Computed values

| formula | symmetry | system | experimental value | theory | remark | result |
|---|---|---|---|---|---|---|
| PdNiSi | #129 | - | - | DFT (PBEsol) | - | volume 12.4 Å3/atom |
| InLiO2 | #194 | - | - | DFT (PBEsol) | - | volume 13.4 Å3/atom |
| NbMoN2 | R-3m | at 12 GPa | - | DFT (LDA) | - | mean density of states in a window of roughly ±0.2 eV centred on EF 0.645 states/eV per atom; Fermi-surface average of vF 5.487 10⁵ m/s |
| NaCuSe | #194 | - | - | DFT (PBEsol) | - | E_form -0.60 eV atom⁻¹ |
| AuCd2AlTe4 | #121 | - | - | DFT (r2SCAN) | - | elastic tensor component C33 61.49 GPa; elastic tensor component C44 22.83 GPa; Poisson's ratio (Voigt–Reuss–Hill average) 0.340; longitudinal sound velocity vl (polycrystalline) 3.377 km s⁻¹; vt (polycrystal) 1.662 km s⁻¹; elastic Debye temperature θD 174.3 K |
| La2YBiO4Te2 | #38 | uniaxial strain ε = -2% along [010] | - | DFT (r2SCAN) | - | directional harmonic mean hole mass ⟨1/mh*⟩⁻¹ 0.614 mₑ; strain energy Es 3.719 meV/atom; uniaxial tensile stress (negative in compression) -2.748 GPa |
| CdZnTe2 | P3m1 | - | - | PET-OMat-S (machine-learned potential) | - | E_form -0.45 eV atom⁻¹ |
| wurtzite ZnS | #186 | - | band gap = 3.91 eV (2H, 2 K, gap at Gamma) | hybrid DFT (HSE06) | - | computed energy gap 3.35 eV |
| Zr4P | Pm-3m | - | - | DFT (r2SCAN) | - | Poisson's ratio (Voigt–Reuss–Hill average) 0.287; longitudinal sound velocity vl (polycrystalline) 5.732 km s⁻¹; vt (polycrystal) 3.132 km s⁻¹; elastic Debye temperature θD 362.1 K |
| Sr4In2Zn6Sn3Ge5 | Fmm2 | +1.5% biaxial strain in the (001) plane, other dimensions held | - | hybrid DFT (HSE06) | - | mean density of states in a window of roughly ±0.4 eV centred on EF 0.175 states/eV per atom; strain energy Es 4.188 meV/atom; mean in-plane stress σ∥ (positive = tensile) 1.804 GPa |
| CaPtO3 | #194 | - | - | MACE-MPA-0 (machine-learned potential) | - | E_form -1.46 eV atom⁻¹ |
| BaCaSnO4 | #36 | - | - | GW (G0W0 from HSE06) | - | computed direct band gap 5.221 eV |
| KNbO3 | Amm2 | +3% shear strain between [001] and [100] | - | WC | doubtful: the cells may differ in a second way, such as a distortion that only some of them made, so their differences needn't come from the stated change | computed energy gap 2.27 eV |
| Zr5NbC5 | #12 | uniaxial strain ε = -0.75% along [001] | - | DFT (r2SCAN) | - | computed energy gap 0.00 eV |
| Ga5AlN6 | #25 | - | - | DFT (r2SCAN) | - | vt (polycrystal) 4.505 km s⁻¹; elastic Debye temperature θD 665.0 K |
| Ga3AlBP5 | #160 | - | - | r2SCAN+SOC | - | computed energy gap 1.00 eV |
| C16H11BrO | #1 | - | - | rVV10 | - | directional harmonic mean hole mass ⟨1/mh*⟩⁻¹ 2.472 mₑ; Hill shear modulus 4.13 GPa; Young's modulus (Voigt–Reuss–Hill average) 11.22 GPa; Poisson's ratio (Voigt–Reuss–Hill average) 0.359 |
| K2PdHg2Cl8 | #12 | - | - | DFT (PBEsol) | - | volume 26.4 Å3/atom |
| CrOs3Al2 | #65 | - | - | DFT (LDA) | doubtful | volume 12.9 Å3/atom |
| Co2RuPd | #11 | - | - | DFT (PBEsol) | - | net magnetization 0.84 μ_B/atom |
| Zr2OsCo | #166 | - | - | hybrid DFT (HSE06) | not the ground state | volume 17.3 Å3/atom |
| NaK3ZrSe2S2 | Cmm2 | - | - | DFT (PBEsol) | - | minimum optical phonon frequency ω_min at the Γ point (imaginary modes negative) 31.90 cm-1; strong-absorption edge at α = 10 × 10⁴ cm⁻¹ 3.301 eV; R at 589 nm 9.259 %; real refractive index (589 nm) 1.875; extinction coefficient at 589 nm 0.000; real refractive index (193 nm) 1.181 |
| ZrSiS | P4/nmm | -3% biaxial strain in the (110) plane | unstrained ZrSiS (tetragonal PbFCl-type, P4/nmm): highest zone-centre phonon = 347 cm⁻¹ (single crystal, 300 K, Raman spectroscopy) | DFT (r2SCAN) | without LO-TO splitting | ω_max(Γ) 416 cm-1 |
| In7Pb5 | #25 | ε_biax = +2.25% in the (001) plane | - | r2SCAN+SOC | - | volume 28.9 Å3/atom |